Computed values

(110)-oriented zincblende magnesium telluride surface, 9.2 Å thick | HSE06@PBE | theoretical energy gap 3.30 eV; vs measured: bulk MgTe (F-43m): band gap = 3.6 eV
Si₂N₂O (disilicon dinitride oxide), (110)-cut slab, thickness ≈ 9 Å, P substituted for the outermost N | DFT (LDA) | theoretical energy gap 1.83 eV
tetragonal SnGeO₄ (I4₁md) | PBEsol+D3 | theoretical energy gap 0.69 eV
C1b NiMnSb | DFT (LDA) | theoretical energy gap 0.00 eV; vs measured: band gap = 0 eV (C1_b half-Heusler, metallic, no gap)
MoSeTe (Pmn21), sheet, 2 layers | DFT-r2SCAN (remark: doubtful: the gap is so narrow that the bands may be crossed or inverted) | theoretical energy gap 0.12 eV
monoclinic Al₇P₃As₄ (C2) | MS2 | theoretical energy gap 1.87 eV
ZrTiN (Pmn21), (100) surface, 4.7 Å film | DFT-PBE | theoretical energy gap 0.00 eV
cubic Zn₄Te₃S (P4̄3m) | DFT-PBE | theoretical energy gap 1.19 eV
MnBi (P63/mmc), (10-10) surface, 11.0 Å film | DFT-PBEsol | theoretical energy gap 0.00 eV; vs measured: bulk MnBi (low-temperature phase, NiAs type, P63/mmc): band gap = 0 eV (metallic, no gap)
tetragonal SrCa₅Nb₂O₈ (I4/mmm) | DFT-r2SCAN | theoretical energy gap 0.00 eV
rhombohedral NiClI (R3m) | HSE03 | theoretical energy gap 1.76 eV
(101̄0)-oriented wurtzite zinc sulphide surface (P6₃mc), 10.0 Å thick | PBE0@PBE | theoretical energy gap 4.10 eV; vs measured: bulk ZnS (2H, P63mc): band gap = 3.91 eV (2 K, gap at Gamma)
monoclinic WMoSe₂Te₂ (Cm), 2D sheet, 1-layer slab | HSE06@PBE | theoretical energy gap 1.81 eV
(112̄0)-oriented lonsdaleite silicon surface, 15.3 Å film with H-terminated surfaces | DFT-r2SCAN | theoretical energy gap 1.11 eV; vs measured: bulk Si (4H, P63/mmc): optical gap = 1.2 eV (single crystal)
orthorhombic ZrO₂ (zirconium dioxide) (Pca2₁), (100) facet, 13.1 Å thick | HSE06@PBE (remark: doubtful: the cells may differ in a second way, such as a distortion that only some of them made, so their differences needn't come from the stated change) | theoretical energy gap 5.48 eV; vs measured: bulk ZrO2 (phase not stated): band gap = 5.8 eV
rhombohedral AlCu (R3̄m) | WC | theoretical energy gap 0.00 eV; vs measured: AlCu (C2/m): band gap = 0 eV (metallic, no gap)